Formula, Symmetry, Functional, Result, measured
PtAl5, "I4/mcm, No. 140", r²SCAN, "minimum over directions of the r2SCAN phonon-limited resistivity ρ at 300 K 9.52 μΩ·cm; ρ_max/ρ_min over crystal directions in r2SCAN 3.81; electron-phonon resistivity at 77 K in the Ziman approximation 2.20 μΩ·cm; temperature coefficient of the phonon-limited resistivity at 300 K in r2SCAN 0.39 % per K; electron transport lifetime τ_tr at 300 K (Drude model, r2SCAN) 15.9 fs; Drude plasma frequency calculated with r2SCAN 4.05 eV", -
zirconium silicon sulfide, "P4/nmm, No. 129", r²SCAN, "minimum over directions of the r2SCAN phonon-limited resistivity ρ at 300 K 13.75 μΩ·cm; ρ_max/ρ_min over crystal directions in r2SCAN 7.42; ρ_ph(77 K) from Ziman's formula with r2SCAN 1.42 μΩ·cm; temperature coefficient of the phonon-limited resistivity at 300 K 0.418 % per K; electron transport lifetime τ_tr at 300 K (Drude model, r2SCAN) 39.8 fs; Drude plasma frequency calculated with r2SCAN 2.52 eV", "plasma energy 1.08 eV (along c, 295 K, polarised reflectivity)"